Pt5TiP in P4/mmm, No. 123, Cl(P) defect, 1/4 substitution / PBEsol / substitution energy: 3.88 eV
In5Ti2Zr(100) surface in I4/mmm, No. 139, 10.6 Å thick / r2SCAN / density of states within about 0.2 eV of the Fermi level: 0.767 states/eV per atom
Sn2Zn2CaSr in P3m1, No. 156, Ba(Sr) defect, 1/4 substitution / rev-vdW-DF2 (remark: doubtful: it includes the strain energy of another functional's geometry) / substitution energy: 0.06 eV
Al2Nb2Ti3 in R-3m, No. 166, neutral Al(Ti) defect (next to 4 Al, 6 Nb and 4 Ti), pure-element reservoirs, 28-atom supercell / r2SCAN / formation energy: -0.41 eV
Ca3Cu4 in R-3, neutral N interstitial, 28-atom cell / PBEsol / density of states within about 0.4 eV of the Fermi level: 0.455 states/eV per atom
Cd2SnO4 (cadmium orthostannate) in C2/m, No. 12 / LDA / lowest optical phonon at the zone centre (negative if imaginary): 68.85 cm⁻¹
Al7Ni in Fm-3m, No. 225, Si(Al) defect (next to 12 Al), 1/28 substitution / HSE06 / substitution energy: 0.31 eV
Ru6NbTa2Ti3 in P4mm, No. 99, neutral Ru(Ti) defect (site 3 of 3), pure-element reservoirs, 24-atom supercell / PET-MAD-S 1.6 (machine-learned potential) / formation energy: 2.38 eV
thortveitite (scandium disilicate) in C2/m, No. 12, neutral V(Sc) defect, 33-atom supercell / LDA / net spin moment of the cell: 3 μB / largest spin moment on one atom: 0.335 μB
GaCu2NiSc4(11-20) surface in R-3m, No. 166, 4.5 Å thick / r2SCAN+rVV10 / work function: 3.59 eV
Mo2Zn3O9 in P21/m, No. 11, Pb(Mo) defect (site 2 of 2), 1/4 substitution / MS1 / net spin moment of the cell: 2 μB / largest spin moment on one atom: 0.743 μB
LiScAuAl in F-43m, (110) surface, 9.0 Å film / HSE06 / work function: 3.08 eV
CrV3(110) surface in P4/mmm, No. 123, 6.2 Å thick / SG4 / work function: 4.79 eV
ScMg2SbO6 in R3, No. 146, neutral V(Mg) defect (site 2 of 2), 40-atom supercell / optB88-vdW / theoretical widest gap near the Fermi level: 3.849 eV / theoretical gap between filled and empty levels: 0.062 eV
Pt5AgSi in P4/mmm, neutral Si vacancy, 28-atom cell / r2SCAN / mean outward shift of the defect site's first shell of neighbours: -0.084 Å / largest shift of a host atom: 0.087 Å
Ni4YbP2(001) surface in P42/mnm, No. 136, 3.5 Å thick / HSE06 / work function: 4.04 eV
AgPdCaSi2(100) surface in I-4m2, No. 119, 6.3 Å thick / rMS-RPBEl (remark: doubtful) / density of states within about 0.2 eV of the Fermi level: 0.604 states/eV per atom
ramsdellite-type titania, As(O) defect (site 1 of 2), 1/16 substitution / LDA (remark: doubtful: the moment doesn't fit the electron count, so bands are partly filled on this k-mesh) / theoretical widest gap near the Fermi level: 0.481 eV / theoretical gap between filled and empty levels: 0.000 eV; vs observed: undoped TiO2 (I41/amd): band gap = 3.4 eV
Sn2InAu8(001) surface in C2/m, No. 12, 19.3 Å thick / r2SCAN (remark: doubtful: the cells may differ in a second way, such as a distortion that only some of them made, so their differences needn't come from the stated change) / density of states within about 0.2 eV of the Fermi level: 0.358 states/eV per atom
L1₁-ordered CuPt, Ti(Cu) defect, 1/16 substitution / r2SCAN / density of states within about 0.4 eV of the Fermi level: 0.471 states/eV per atom
PdPtFe5Mn in Amm2, No. 38, Ni(Pt) defect, 1/4 substitution / PET-OMat-S (machine-learned potential) / substitution energy: 0.47 eV
Pt3Ca4 in R-3m, No. 166, neutral Pt(i) defect, 28-atom supercell, Pt-rich conditions / LDA (remark: doubtful: it includes the strain energy of another functional's geometry) / formation energy: -1.05 eV
α-molybdenum(VI) oxide in Pnma, No. 62, As(Mo) defect, 25% As substitution / HSE06 / theoretical widest gap near the Fermi level: 1.832 eV / theoretical gap between filled and empty levels: 1.832 eV / net spin moment of the cell: 1 μB / largest spin moment on one atom: 0.670 μB; vs observed: undoped MoO3 (orthorhombic layered, Pnma): band gap = 3.0 eV
IrSbAs in P21/c / LDA / theoretical band gap: 0.71 eV; vs observed: IrSbAs (phase not stated): band gap = 0.4 eV (ceramic, thermal gap, approximate, from data up to 800 K, resistivity vs temperature)
zinc metagermanate ilmenite, Se(Ge) defect, 1/8 substitution / HSE06 / substitution energy: 5.22 eV
TaC (tantalum monocarbide) in P63/mmc, No. 194 / PBEsol / density of states within about 0.4 eV of the Fermi level: 0.432 states/eV per atom
VTiSrO5 in C2/c, No. 15, neutral v(O) defect (site 3 of 3), pure-element reservoirs, 32-atom supercell / r2SCAN / formation energy: 5.01 eV
Si4CGe3 in P3m1, No. 156 / r2SCAN / volume: 18.5 Å³/atom
Ni2Rh2AsP in P4mm, No. 99 / PBEsol / density of states within about 0.4 eV of the Fermi level: 0.232 states/eV per atom
RbGaPH in P3m1, (11-20) surface, 3.9 Å film / r2SCAN+D3(BJ) / ionization energy: 3.53 eV
VSe2 (vanadium diselenide), neutral v(V) defect in a sheet, 36-atom supercell / r2SCAN / net spin moment of the cell: 11 μB / largest spin moment on one atom: 1.206 μB
TlGeSbBr6(11-20) surface in P312, No. 149, 14.3 Å thick / N12 / ionization energy: 6.01 eV